First-principles data

Q: What does PBE+D3(BJ) give for an atomically thin sheet of TiSSe [P3m1, trigonal] (1 layer thick) (remark: doubtful)?
A: The vacuum work function is 5.47 eV.

Task: estimate the PBE+D3(BJ) result for 1T-tantalum diselenide [P-3m1, trigonal].
Answer: calculated bandgap energy 0.00 eV
In experiments on TaSe2 (P63/mmc), the band gap is 0 eV (a metal, no gap).

Task: estimate the PET-MAD-S 1.6 (machine-learned potential) result for In5P3As2 [Cm].
Answer: lowest ω_opt(Γ) (< 0 if imaginary) 52.46 1/cm

Q: What does DFT (PBE) give for C11b TaNi₂?
A: The formation energy from the elements is -0.34 eV atom⁻¹.

Task: estimate the rVV10 result for a sheet of PbSnSe2Te [R3m] (1 layer).
Answer: cleavage energy 0.52 J m⁻²

Q: What does DFT (PBEsol) give for Ti₂CSi [Pmn2₁, orthorhombic]?
A: The electronic DOS in a window of about ±0.2 eV centered on the Fermi energy is 0.387 states/eV per atom.

Task: estimate the DFT (PBE) result for indium lead iodide (InPbI₃) [Cmcm, orthorhombic].
Answer: hole effective mass mh* harmonically averaged over directions 1.560 m_e and maximum phonon frequency at Γ (simulation cell) 96.22 1/cm

Task: estimate the DFT (PBEsol) result for In substituting for Sn (site 1 of 2) in Sn3GeO8 [Immm] (1 in 6).
Answer: substitution energy E_sub 2.33 eV

Task: estimate the optB88-vdW result for the Ti-Ta-Al compound TiTaAl₄ [Amm2, orthorhombic].
Answer: calculated bandgap energy 0.00 eV

Task: estimate the PBE+D3(BJ) result for an atomically thin sheet of TaMoSe₂S₂ [Cm, monoclinic] (2-layer-thick film).
Answer: cleavage energy 0.64 J m⁻²

Task: estimate the DFT (PBE) result for a (010)-oriented surface of lithium gold sulfide (Li₃AuS₂) [Ibam, orthorhombic] (slab thickness = 5.6 Å).
Answer: EA 1.86 eV

Task: estimate the PBE+D3(BJ) result for WMoS₃Se [Pm, monoclinic].
Answer: calculated bandgap energy 0.83 eV

Q: What does r2SCAN meta-GGA give for the (11-20) surface of CoPt [R-3m] (5.3 Å film)?
A: The net magnetic moment μ is 1.20 μ_B/atom.

Q: What does LDA (VWN) give for Zn3SnTe4 [Pm-3m] (remark: doubtful)?
A: The electronic DOS in a window of about ±0.4 eV centered on the Fermi energy is 0.264 states/eV per atom.

Q: What does DFT (PBEsol) give for scandium gold germanide (ScAuGe) [P6₃mc, hexagonal] (remark: doubtful)?
A: The electronic DOS in a window of about ±0.2 eV centered on the Fermi energy is 0.182 states/eV per atom.

Q: What does DFT (PBEsol) give for the delta-NbNi₃ (100) surface (slab thickness = 4.2 Å)?
A: The E_surf is 2.45 J m⁻².

Task: estimate the r²SCAN+SOC result for neutral V_Al (12-fold site) in Ir-Cu-Al compound IrCuAl₂ [Cmme, orthorhombic] (32-atom supercell).
Answer: electronic DOS in a window of about ±0.4 eV centered on the Fermi energy 0.209 states/eV per atom

Task: estimate the DFT-LDA result for cobalt nickel silicide (Co₂NiSi₆) [I4/mmm, tetragonal] (remark: doubtful: it includes the strain energy of another functional's geometry).
Answer: formation energy from the elements -0.56 eV atom⁻¹

Task: estimate the r2SCAN meta-GGA result for a (101)-oriented surface of barium ruthenium phosphide (BaRu₂P₂) [I4/mmm, tetragonal] (slab thickness = 11.4 Å).
Answer: electronic DOS in a window of about ±0.2 eV centered on the Fermi energy 0.491 states/eV per atom

Task: estimate the DFT (PBE) result for neutral V_N in germanium nitride [I-43d, cubic] (supercell size: 28 atoms, chemical potential limit: N-rich) (remark: doubtful: it includes the strain energy of another functional's geometry).
Answer: defect formation energy 2.11 eV

Task: estimate the r2SCAN meta-GGA result for the Ti₂ZrCN₂ (11-20) surface [P3m1, trigonal] (slab thickness = 6.2 Å) (remark: doubtful: it includes the strain energy of another functional's geometry).
Answer: E_surf 2.99 J m⁻²

Task: estimate the HSE06 hybrid DFT result for a (11-20)-oriented surface of magnesium zinc oxide (MgZnO₂) [R-3m, rhombohedral] (slab thickness = 7.6 Å).
Answer: ionization potential 5.69 eV

Q: What does DFT (PBEsol) give for In2SeS [Pmn21]?
A: The calculated bandgap energy is 0.52 eV.

Q: What does DFT (PBEsol) give for manganese indium carbide (Mn₃InC) [Pm-3m, cubic]?
A: The bulk elastic modulus is 213 GPa.